Computed values

Q: What does GGA-PBEsol give for PbCd3S2Se2 (Cm)?
A: The shortest Se–neighbor distance in the first coordination shell is 2.615 Å and the longest Se–neighbour distance in the first coordination sphere is 2.913 Å.

Task: estimate the GGA-PBE result for MgO (P42/mnm) (+2% uniaxial strain along [001]).
Answer: electron effective mass 0.35 m₀

Q: What does r²SCAN give for Ti3Sn (Fm-3m)?
A: The density of electronic states g(E) within roughly 0.2 eV on either side of the Fermi level is 0.534 states/eV per atom, the average Fermi velocity is 2.573 10⁵ m/s, the spin polarisation of the electronic states near the Fermi level is -27.38 % and the largest local spin magnetic moment μ_spin is 1.300 μB.

Task: estimate the GGA-PBE result for SnSiSb2 (P4/mmm) (remark: doubtful: it includes the strain energy of another functional's geometry).
Answer: heat of formation 0.43 eV/atom

Q: What does r2SCAN+rVV10 give for SnGe2Si3N8 (Pm)?
A: The calculated band gap is 2.95 eV.

Task: estimate the HSE06+D3(BJ) result for CsLi3O2 (P-3m1).
Answer: calculated direct gap Eg,dir 3.379 eV

Task: estimate the GGA-PBEsol result for CoPdSi2 (P21) (+3% biaxial strain in the (100) plane, other dimensions held).
Answer: density of electronic states g(E) within roughly 0.2 eV on either side of the Fermi level 0.462 states/eV per atom, total energy per atom referenced to zero strain 27.62 meV/atom and direction-averaged in-plane stress σip (positive for tension) 11.16 GPa

Q: What does PBE+D3(BJ) give for InS (P63/mmc)?
A: The atomic volume is 26.4 Å³ per atom.
Experiment gives InS (Pnnm) a volume of 23.29 Å³/atom (diffraction).

Task: estimate the GGA-PBE result for Sc5N4P (R-3m) (remark: without LO-TO splitting).
Answer: highest optical phonon frequency at Γ 589 1/cm

Task: estimate the r²SCAN result for MoIrSi (F-43m) (remark: without LO-TO splitting).
Answer: highest optical phonon frequency at Γ 291 1/cm

Q: What does PET-OMat-S (machine-learned potential) give for MgGeSi2As4 (I-4)?
A: The frequency of the lowest Γ-point optical mode (negative values denote imaginary frequencies) is 61.24 1/cm.

Task: estimate the GGA-PBEsol result for Cr3ZrCN3 (P3m1).
Answer: heat of formation -0.51 eV/atom

Task: estimate the GGA-PBE result for MnB2 (P6/mmm) (remark: not the ground state).
Answer: density of electronic states g(E) within roughly 0.2 eV on either side of the Fermi level 0.303 states/eV per atom, average Fermi velocity 5.072 10⁵ m/s, spin polarisation of the electronic states near the Fermi level -0.11 % and largest local spin magnetic moment μ_spin 1.761 μB
Experiment gives it an ordered moment of 2.6 μB (for Mn, 77 K).

Task: estimate the PBE+U result for NaPbV2F9 (C2/c).
Answer: atomic volume 14.1 Å³ per atom

Task: estimate the HSE06@PBE result for 4H-ZnS (under biaxial strain of +1.2% in the (0001) plane).
Answer: calculated band gap 3.08 eV
When unstrained ZnS (4H, P63mc) is measured, the band gap is 3.85 eV.

Task: estimate the HSE result for ilmenite CdTiO3 (R-3).
Answer: calculated direct gap Eg,dir 4.612 eV
As measured, CdTiO3 (R-3) has a band gap of 4.0 eV (film, 151.04 nm, UV-Vis transmission).